DFT results

Compound; Symmetry; Case; Theory; Remark; Result; experiment
Ba4PtSe3; Pm-3m; -; r2SCAN+rVV10; -; net magnetic moment μ 0.00 μB/atom; -
TlSr2MoReTcO12; C2/c; -; r²SCAN; -; E-modulus 58 GPa; -
Ag16Al15SbSe24S8; P1; -; r2SCANh; -; ρ 4.78 g cm⁻³; -
Zr3TlC2Sb; P3m1; -; r²SCAN; -; volume per atom 18.2 Å3/atom; -
Ta8CuAu3 (001) surface; P4/mmm; -; r²SCAN; -; surface energy σ 2.06 J m⁻²; -
CuCdBeGaTe4 (101) surface; I-4; -; r²SCAN; -; surface energy σ 0.43 J m⁻²; -
Zn2P2O7; C2/c; carriers: electrons; HSE06; -; smallest HSE06 direct gap between the first and second conduction bands near the band edge (up to 5 eV) 2.04 eV; -
FeCo2Zn; Fm-3m; (110) surface; r²SCAN; -; electron work function 4.73 eV; -
Y6Mg3O2N2Se6F2; P-1; (111) surface; r²SCAN; -; adsorption energy of the undissociated H2 molecule with the r²SCAN meta-GGA -0.14 eV; -
Gd2Si2O7; C2/m; -; r2SCANh; -; heat of formation -3.46 eV atom⁻¹; -
wurtzite AlAs; P6_3mc; -; r²SCAN; -; volume per atom 22.9 Å3/atom; AlAs (F-43m): volume = 22.67 Å³/atom (diffraction)
CsNa2P11; P2_1; -; r²SCAN; -; volume per atom 27.5 Å3/atom; -
cubic NiP2 (201) surface; -; without spin polarization; LDA; -; surface energy σ 1.80 J m⁻²; -
WNiB (111) surface; C2/m; without spin polarization; r²SCAN; -; electron work function 4.72 eV; -
AcNi2B2; I4/mmm; -; PBEsol; -; volume per atom 13.9 Å3/atom; -
FeNi4Cd; F-43m; -; r²SCAN; -; net magnetic moment μ 0.88 μB/atom; -
GeMoO4 (100) surface; P2/c; -; r2SCAN+U; -; surface energy σ 1.22 J m⁻²; -
GaSn2Sb; I-42d; (001) surface; RPBE; relaxed again to a volume 10% larger than its try's; ΔE_H (RPBE) 0.23 eV; -
Hf3(BO3)4; I-43d; -; r²SCAN; -; volume per atom 11.5 Å3/atom; -
KCuTeO5; P2_1/m; -; HSE06; -; "computed min. direct gap 2.79 eV; computed E_gap with SO coupling 2.47 eV"; -
GdRhTiO5; Pbam; -; r2SCAN+U; -; incompressibility 176 GPa; -
Ta13Nb2Tl; P4/nmm; -; r²SCAN; -; "ρ 15.30 g cm⁻³; energy above the convex hull of competing phases 48 meV/atom; E_coh per atom 7.36 eV atom⁻¹; electronic DOS g(EF) 1.15 per eV per atom"; -
FeSi-type RuSi; -; elements: metals; r²SCAN; -; formation energy E_f of the most favorable swap defect between two different elements 2.69 eV; -
BaIrSi; Cmce; -; PBEsol; -; volume per atom 25.6 Å3/atom; -
NaBiS2; C2/c; -; r2SCAN+rVV10; -; "shear modulus 24 GPa; E-modulus 56 GPa"; -
RbYPt4; R-3m; -; PBEsol; -; net magnetic moment μ 0.00 μB/atom; -
BiGeSe2I (0001) surface; R3m; -; r2SCAN+D4; -; surface energy σ 0.10 J m⁻²; -
LiBeSb; F-43m; -; r2SCAN+rVV10; -; incompressibility 59 GPa; -
P20S3; Pc; -; HSE06; -; computed bandgap 1.20 eV; -
CuAuGa; P-62m; -; r²SCAN; -; net magnetic moment μ 0.00 μB/atom; -
HfIrAs (210) surface; Pnma; -; r²SCAN; -; surface energy σ 1.15 J m⁻²; -
GeS2; I2_13; -; PBE0; -; bandgap calculated with the PBE0 hybrid functional 4.46 eV; GeS2 (phase not stated): band gap = 3.4 eV